compound & symmetry & case & theory & volume [Å³/atom] & observed \\
\hline
Ta2NiIrPt2Zn2 & C222 & -1.6% biaxial strain in the (001) plane & r2SCAN+rVV10 & 14.2 & - \\
B1 Ga1 P2 & P3m1, no. 156 & +3% (0001) biaxial strain & PET-OMAD-S+D3(BJ) (machine-learned potential) & 15.9 & - \\
magnesium metasilicate & C2/m, no. 12 & +2.4% (001) biaxial strain & optB88-vdW & 10.7 & unstrained MgSiO3 (Pbca): volume 10.42 Å³/atom (diffraction) \\
Au3 Bi1 Se4 & C2/m, no. 12 & - & AM05 & 22.7 & - \\